DFT results

pseudobrookite Fe<sub>2</sub>TiO<sub>5</sub> by r²SCAN+U -> theoretical Kane energy E<sub>P</sub> of the lowest direct interband transition 0.00 eV, theoretical offset of the absorption edge above E<sub>g</sub> 0.11 eV, birefringence at 589 nm 0.037, real part of the complex refractive index at 589 nm 2.56; vs expt.: refractive index = 2.39 (pseudobrookite, at 589 nm)
Ga1 Ti3 Zn2 (Cmmm, orthorhombic) by DFT-PBEsol -> average volume per atom 14.9 A^3/atom
Al2 Br1 Ga1 Ge3 Na4 O12 (Cc, monoclinic) by DFT (r2SCAN) -> formation energy -2.26 eV per atom
MnRu (Pm-3m) by DFT (r2SCAN) -> shear modulus of elasticity 113 GPa, Young's modulus 287 GPa
trigonal Se (P3121) by DFT (r2SCAN) -> theoretical E<sub>g</sub>^dir 1.54 eV; vs expt.: smallest direct gap = 1.95 eV (at an unstated temperature)
Mg2 O7 V2 (C2/c, monoclinic) by G₀W₀@r²SCAN -> smallest direct bandgap in single-shot GW (G₀W₀) with spin–orbit effects 6.01 eV, theoretical energy difference between the lowest direct and fundamental quasiparticle gaps (G₀W₀ including spin–orbit coupling) 0.15 eV
Au1 Bi2 (I4/mmm, tetragonal) by r²SCAN+rVV10, from the Fermi surface -> average plasma frequency ω<sub>p</sub> 7.56 eV
AgCdGaTe3 (Cm) by hybrid DFT (HSE06) -> theoretical electronic band gap 0.75 eV
Y3GaO6 (R-3) by DFT (r2SCAN) -> bulk modulus B 159 GPa
Nb3 Si2 (P4/mbm, tetragonal) by G₀W₀@r²SCAN -> G0W0 electron lifetime at 2 eV 8.0 fs, G0W0 electron inelastic mean free path at 2 eV 2.6 nm, G0W0 electron inelastic mean free path at 5 eV 0.7 nm, G0W0 hole lifetime at 2 eV 8.7 fs, hole λ<sub>inel</sub> (2 eV, G₀W₀) 2.2 nm
Al5 Mg1 O8 (F-43m, cubic), (3 1 1) face by DFT (r2SCAN) (remark: perhaps lowered by a distortion) -> E<sub>surf</sub> 0.27 J/m²
Ba1 Sb2 Sn1 (Pnma, orthorhombic), (3 0 1) face by r²SCAN+rVV10 -> WF 3.71 eV
O8 Si3 Zn2 (P4<sub>3</sub>32, cubic) by MPB, on r²SCAN with the gap of HSE06 -> lower wavelength bound of a waveguide's anomalous-dispersion regime 529 nm
In3 Sc3 Zr2 (P6<sub>3</sub>/mcm, hexagonal) by DFT (r2SCAN) -> average volume per atom 23.8 A^3/atom
Ba3 Bi1 N1 (P6<sub>3</sub>/mmc, hexagonal), temperature: 600, bands: hse06, carriers: holes, doping: 19 by AMSET without the carriers' screening of phonons (r²SCAN's bands fitted to HSE06's, without spin-orbit coupling) -> AMSET-predicted Seebeck coefficient α at n<sub>h</sub> = 10¹⁹ cm⁻³ and T = 600 K 322 uV/K, AMSET-calculated p-type power factor maximized over carrier concentration at 600 K 6.2 μW/(cm K²), doping-optimised p-type AMSET power factor along the most favourable axis at 600 K 7.1 μW/(cm K²), p-type power factor anisotropy at 600 K (AMSET, best-axis peak over worst-axis value at the same doping) 1.8, maximum p-type thermoelectric figure of merit at 600 K (assumed κ<sub>L</sub>) 0.26
Cu1 Ga3 P2 Se2 (Cmm2, orthorhombic), carriers: holes, per-atom: 0.05 by DFT (r2SCAN) -> superconducting critical temperature T<sub>c</sub> at a hole concentration of 0.05 per atom in r2SCAN 0.0 K, anisotropic T<sub>c</sub> at a doping of 0.05 holes per atom (r2SCAN) 0.0 K, r2SCAN λ<sub>ep</sub> at a hole doping of 0.05 h⁺/atom 0.251, r2SCAN logarithmically averaged phonon energy ħω_log at a doping of 0.05 holes per atom 15.0 meV
As4 Be1 Ca1 Sn2 (I-4, tetragonal) by r²SCAN+rVV10 -> ρ<sub>calc</sub> 4.59 g/cm^3, formation energy ΔE<sub>cp</sub> relative to the most competing phases 177 meV/atom, atomization energy per atom 3.48 eV per atom
N4 Sc1 Ti5 (C2/m, monoclinic) by r²SCAN, harmonic -> lowest Γ-point optical phonon frequency (r2SCAN, negative if imaginary) 139 1/cm, highest zone-centre mode frequency from r²SCAN, neglecting LO–TO splitting 668 1/cm, lowest cell-doubling phonon frequency (r2SCAN, negative if imaginary) 48 1/cm, r2SCAN most negative phonon frequency (0 if no imaginary modes) 0 1/cm, maximum phonon energy ħω_max (r²SCAN) 668 1/cm, average phonon frequency (r2SCAN) 374 1/cm
Ca1 Ce1 O8 P2 (I-4m2, tetragonal) by the Bethe-Salpeter equation (on r²SCAN's bands) -> BSE binding energy of the lowest singlet exciton 1.147 eV, singlet–triplet energy gap ΔE<sub>ST</sub> 162.0 meV, oscillator strength f of the lowest-energy bright exciton, maximized over light polarization 0.5 per nm³, total oscillator strength of the lowest bright exciton 0.17 per nm³, offset above S<sub>1</sub> of the lowest singlet exciton that is not optically dark 0.000 meV, E(first bright exciton) − E(S<sub>1</sub>) 0.000 meV
L21 Co<sub>2</sub>VSn by r²SCAN+DMFT at 600 K with a fixed double counting, paramagnetic, from the conductivity under 0.5 eV -> plasma energy ħω_p from σ<sub>1</sub>(ω) below 0.5 eV in dynamical mean-field theory 3.25 eV
Br1 Ge1 H1 O1 (P-1, triclinic) by r²SCAN+rVV10 -> bulk modulus B 16 GPa
Ga2 O4 Zn1 (Imma, orthorhombic) by r²SCAN+U -> theoretical E<sub>g</sub>^dir 2.08 eV, theoretical SOC-corrected band gap 2.08 eV
CaCu2O2 (I41/amd) by TASK -> theoretical direct–fundamental bandgap difference (TASK) 0.00 eV
Ge1 Mg2 P4 Sn1 (I-4, tetragonal) by GIPAW in r²SCAN-L, on the structure from r²SCAN -> ²⁵Mg chemical shift 70.9 ppm